Simulation summary

r²SCAN run on Ba2LaAsO6 (C2/m) finished: calculated band gap = 4.53 eV
PBEsol+DMFT run on MnFe2Pt (R-3m), keeping the MnFe2Ni lattice finished: largest lasting moment of a d shell in the paramagnet = 2.048 μB, largest instantaneous moment of a d shell = 2.829 μB, mass enhancement of the quasiparticles = 3.654
GGA-PBEsol run on SrMn2Sb2 (P-3m1) (remark: not the ground state) finished: density = 5.890 g/cm³, mean distance to the nearest neighbour = 2.740 Å, lattice constant a = 4.263 Å, lattice constant c = 7.898 Å, mean distance from the Sb site to its 4 nearest neighbours = 2.634 Å [lab value: a = 4.589, c = 7.753 Å (trigonal CaAl2Si2-type, 300 K, hexagonal setting, powder XRD)]
GGA-PBEsol run on ordered LaTe0.5S0.5 (R3m), keeping the Y2TeS lattice (remark: doubtful) finished: resistivity at 300 K = 25.3 μΩ cm
r²SCAN run on LaHfSbO6 (P312) finished: mean electron effective mass = 0.55 electron masses
GGA-PBEsol run on Rh4Cu (I4/m) finished: volume = 13.1 Å³ per atom
HISS run on NiSi (Imma), on the lattice of NiAl finished: calculated band gap = 0.00 eV [lab value: unstrained NiSi (Pnma): band gap = 0 eV (metallic, no gap)]
r²SCAN run on KNaSr2Br6 (R3) finished: lowest optical phonon at the zone centre (negative if imaginary) = 44.65 cm⁻¹
r2SCAN+SOC run on NbWSiC3 (P3m1), ε_biax = +1.6% in the (10-10) plane finished: density of states within about 0.2 eV of the Fermi level = 0.413 states/eV per atom, energy relative to the unstrained cell = 8.851 meV/atom, mean in-plane stress, positive in tension = 7.042 GPa
HSE06 run on RhAl2 (Cmcm) finished: density of states within about 0.2 eV of the Fermi level = 0.211 states/eV per atom
GGA-PBEsol run on TiSiC2 (R3m) finished: calculated band gap = 1.22 eV
MACE-MPA-0 (machine-learned potential) run on ZrNbTiN3 (P6322) finished: elastic constant C44 = 92.88 GPa, Poisson's ratio (Hill average) = 0.320, longitudinal speed of sound in a polycrystal = 8.107 km/s, transverse speed of sound in a polycrystal = 4.168 km/s, elastic Debye temperature = 621.9 K
HSE06 run on MgCd5S2Te4 (P3m1), at p = 3 GPa finished: change in volume = -5.880 %
GGA-PBEsol run on Sc2ZrN (Immm) (remark: without LO-TO splitting) finished: highest zone-center phonon frequency = 509 cm⁻¹
WC run on Li2HgI4 (I-42m), at p = 0.5 GPa finished: volume = 33.0 Å³ per atom
LDA run on AgHfZn4 (P6/mmm), on the lattice of MgHfZn4 finished: density of states within about 0.2 eV of the Fermi level = 0.388 states/eV per atom